First-principles data

crystal, symmetry, case, functional, remark, result, measured
HgCl3, C2, -, PBEsol, without LO-TO splitting, highest zone-center phonon 270 cm⁻¹, -
CuLaMgP2, #156, -0.8% biaxial strain in the (11-20) plane, r2SCAN+SOC, -, "energy relative to the unstrained cell 1.358 meV/atom; mean in-plane stress, positive in tension -1.337 GPa", -
SnTaZrS6, #156, at 2 GPa, r2SCAN+D3(BJ), -, change in volume -4.863 %, -
In2Al3P4Sb, R3m, "+2% biaxial strain in the (11-20) plane, other dimensions held", r2SCAN+D3(BJ), -, theoretical smallest direct gap 0.726 eV, -
AuInS2, R-3m, -, PBEsol, -, formation energy -0.4 eV per atom, -
SrCr2Sb2, P-3m1, -, HSE06, -, bulk modulus 46 GPa, -
MoCs2OBr5, #107, -1.5% biaxial strain in the (001) plane, CHGNet 0.3.0 (machine-learned potential), -, volume 37 Å³ per atom, -
BaSeBr, #71, -1.5% uniaxial strain along [010], GLLB-SC, -, theoretical smallest direct gap 3.149 eV, -
SnNiSrGe2, #107, -, HSE06, -, theoretical band gap 0.0 eV, -
PdPtRhY, #47, on the lattice of ScRhPtPd, HSEsol+SOC, -, theoretical band gap 0.0 eV, -
Ti3Ga, I4/mmm, -, r2SCAN+D3(BJ)-ATM, -, density of states within about 0.2 eV of the Fermi level 0.843 states/eV per atom; mean Fermi velocity 2.719 10⁵ m/s, -
Cu4La4O4SSe3, #99, -, PET-OMAD-S (machine-learned potential), -, volume 17 Å³ per atom, -
LiLuC, F-43m, on the lattice of LiScC, HSE06, -, theoretical band gap 1.4 eV, -
FeCoB2, #38, -, MACE-MPA-0 (machine-learned potential), -, formation energy -0.4 eV per atom, -
GaCoHfMg, #216, on the lattice of MgHfRhGa, r²SCAN, -, lowest optical phonon at the zone centre (negative if imaginary) 137.3 cm⁻¹, -
δ′-NbN, P63/mmc, -, PET-OMat-S (machine-learned potential), -, volume 11 Å³ per atom, volume = 10.55 Å³/atom (diffraction)
BaPBiO6, #149, -, PBEsol, -, static dielectric constant 13, -
Be2PN3, Cmc21, at 2.5 GPa, r²SCAN, -, static dielectric constant 9, -
Zn2Si2SbAs3, C2, -, HSE06, -, theoretical band gap 1.4 eV, -
Ba2YPdO6, Fm-3m, -, MACE-MPA-0 (machine-learned potential), without LO-TO splitting, highest zone-center phonon 628 cm⁻¹, -
RbH2SI, #51, -, mBEEF, -, volume 35 Å³ per atom, -
InTa3, #65, -, PBEsol, without LO-TO splitting, highest zone-center phonon 177 cm⁻¹, -
solid hydrogen peroxide (HO), #92, +2.4% biaxial strain in the (110) plane, HSE06+D3, -, lattice constant c 7.806 Å; density 1.765 g/cm³; mean distance to the nearest neighbour 0.991 Å; shortest distance from H to its first shell of neighbours 0.991 Å; longest distance from H to its first shell of neighbours 0.991 Å; strain normal to the (110) plane -1.269 %, "unstrained HO (solid, P41212): density = 1.71 g/cm³ (solid, given as specific gravity); unstrained HO (P41212): a = 4.06, c = 8 Å (diffraction)"
W3N, P6322, -, HSE06, without LO-TO splitting, highest zone-center phonon 648 cm⁻¹, -
Ni3Ba, #166, "+2% uniaxial strain along [0001], other dimensions held", PBEsol, -, lowest optical phonon at the zone centre (negative if imaginary) 46.47 cm⁻¹, -
Zn2Mo2C, #194, -, PET-OMAD-S (machine-learned potential), -, lowest optical phonon at the zone centre (negative if imaginary) -49.31 cm⁻¹, -
HgAcO6I, #149, +3% biaxial strain in the (10-10) plane, r²SCAN, -, lowest optical phonon at the zone centre (negative if imaginary) 13.01 cm⁻¹; mean electronic relative permittivity 3.813; long-wavelength refractive index (mean over directions) 1.953, -
ordered K2S0.5Se0.5, #166, -, PBEsol, -, lattice constant a 5.267 Å; lattice constant c 25.80 Å; density 2.150 g/cm³; mean distance to the nearest neighbour 3.189 Å, -
β-oxalic acid (C2H2O4), -, at 3 GPa, rVV10, without LO-TO splitting, highest zone-center phonon 2722 cm⁻¹, -
Hf2ZrRh, P4/mmm, +1.6% uniaxial strain along [110], rVV10, -, "density of states within about 0.2 eV of the Fermi level 0.994 states/eV per atom; mean Fermi velocity 3.290 10⁵ m/s; energy relative to the unstrained cell 1.965 meV/atom; uniaxial stress, positive in tension 1.958 GPa", -
MgHgTe2, P-4m2, +0.5% biaxial strain in the (001) plane, HSE06, -, "theoretical smallest direct gap 1.357 eV; energy relative to the unstrained cell 0.221 meV/atom; mean in-plane stress, positive in tension 0.204 GPa", -
NiZr3, #123, -, MACE-MPA-0 (machine-learned potential), -, lowest optical phonon at the zone centre (negative if imaginary) 89.84 cm⁻¹, -